## TlSeS (space group P21/c)
PBEsol results
harmonic average of the effective mass of holes over crystal directions: 0.434 m_0

## La3ZrO (space group Pm-3m)
r2SCAN results
electrical resistivity at 300 K: 54 uOhm cm

## CrCu2Pd (space group P4/mmm)
PBEsol+DMFT results
largest long-lived d-shell local moment in the paramagnetic state: 4.258 μ_B
instantaneous d-shell moment (maximum over sites): 4.352 μ_B

## TiFe2Al (space group Fm-3m)
r2SCAN results
density of states within about 0.2 eV of the Fermi energy: 0.779 states/eV per atom
mean Fermi velocity ⟨vF⟩: 2.150 10⁵ m/s
spin polarisation near the Fermi level: -91.17 %
maximum site-projected spin moment: 0.784 μ_B

## ZrAuZn2 (space group Fm-3m)
rSCAN results
E_form: -0.3 eV/atom

## Au3VSe4 (space group P-43m), (110) biaxial strain, ε = +1.5%
WC results
elastic strain energy: 1.910 meV atom⁻¹
mean in-plane stress (negative in compression): 0.797 GPa

## In5GaP6 (space group P-4m2)
PET-MAD-S 1.6 (machine-learned potential) results
min. optical phonon freq. at Γ (imag. as negative): 48.69 cm⁻¹
direction-averaged lattice contribution to the thermal conductivity at 300 K: 36.29 W m⁻¹ K⁻¹
basal-plane (⊥ c) lattice thermal conductivity at T = 300 K: 39.49 W m⁻¹ K⁻¹
κL along the c axis at 300 K: 29.89 W m⁻¹ K⁻¹
Tr(κL)/3 at 300 K with zero isotopic mass variance: 36.72 W m⁻¹ K⁻¹

## Ta2Pd (space group P4/nmm), at 2 gigapascals
CHGNet 0.3.0 (machine-learned potential) results
min. optical phonon freq. at Γ (imag. as negative): 60.58 cm⁻¹

## KMgRhCl6 (space group P312)
PBEsol results
bulk elastic modulus: 20 GPa

## Ti3Al (space group I4/mmm)
rSCAN results
remark: doubtful: it includes the strain energy of another functional's geometry
E − E(P63/mmc): 32.18 meV atom⁻¹

## MoRuNi2 (space group I4/mmm)
TM results
E_form: 0.0 eV/atom

## SnPb3Ge4 (space group P3m1)
r2SCAN results
computed band gap: 0.0 eV

## Lu4Au3Li (space group P4/mmm), lattice fixed to that of Y4Au3Li
PBEsol results
mean nearest-neighbor separation: 3.034 Å
average Lu-site bond length (14 nearest neighbors): 3.308 Å

## HfSiO4 (space group I41/amd)
r2SCAN results
static εr: 12
lab value: static permittivity 9.71 (powder, LCR meter at 1 MHz)

## Ba3GeO5 (space group P-43m)
WC results
computed band gap: 2.4 eV

## Ag2CdSiSe2S2 (space group Pc)
MS-PBEl results
CBM effective mass: 0.17 m_0

## CsKPdCl4 (space group Pmmm), (001) biaxial strain, ε = +3%
PBEsol results
static εr: 6

## B7N2P4As (space group R3m)
r2SCAN+rVV10 results
E_form: -0.2 eV/atom

## ordered W2Si0.25Ge0.75 (space group P422)
AM05 results
mean atomic volume: 15 Å³/atom

## wurtzite GaN, under +4.5% shear between [1-100] and [11-20]
GFN1-xTB (tight binding) results
elastic strain energy: 4.530 meV atom⁻¹
shearing stress: 2.483 GPa

## BaAs2O4 (space group R-3m)
SevenNet-0+D3(BJ) (machine-learned potential) results
min. optical phonon freq. at Γ (imag. as negative): -104.8 cm⁻¹

## NiRu3Co4 (space group C222)
r2SCAN results
mean atomic volume: 12 Å³/atom

## YAuOSe (space group P4/nmm)
MS-PBEl results
computed direct band gap: 0.667 eV

## La2AsTe (space group R-3m)
SevenNet-l3i5 (machine-learned potential) results
remark: without LO-TO splitting
highest phonon wavenumber at q = 0 (without LO–TO splitting): 145 cm⁻¹

## ZrRuAl2 (space group F-43m)
SCAN+rVV10 results
harmonic average of the effective mass of holes over crystal directions: 0.416 m_0

## Ba3B2Ti3O12 (space group P-62m), (0001) biaxial strain, ε∥ = +1.6%, ε⊥ = 0
MGGAC results
computed direct band gap: 3.189 eV

## Nb5VN3 (space group Cm)
PBEsol results
bulk elastic modulus: 275 GPa

## Sc2IrCu (space group Fm-3m)
PBEsol+SOC results
computed band gap: 0.0 eV

## gamma-InSe (space group R3m)
evGW@r2SCAN results
computed direct band gap: 1.540 eV
lab value: smallest direct gap 1.35 eV (rhombohedral)

## NiPt3Al (space group Cm)
PBEsol+DMFT results
largest long-lived d-shell local moment in the paramagnetic state: 0.284 μ_B
instantaneous d-shell moment (maximum over sites): 1.038 μ_B
m*/m_band: 1.387

## MoNi2Zn (space group P4/mmm)
PBEsol results
mean atomic volume: 12 Å³/atom

## Rb3BAs2 (space group C2/c), at 3 gigapascals
PBEsol0 results
min. optical phonon freq. at Γ (imag. as negative): 47.23 cm⁻¹